Computed values

| formula | symmetry | case | theory | computed widest band gap in the vicinity of the Fermi level [eV] | computed occupied-unoccupied gap [eV] | measured |
|---|---|---|---|---|---|---|
| tetragonal InCuSr2O3S | P4/nmm | K on the Sr site (K_Sr) (4-fold site), 1 out of 8 | DD-r²SCANH | 2.161 | 0.000 | undoped InCuSr2O3S (P4/nmm): band gap 2.29 eV (powder, diffuse reflectance) |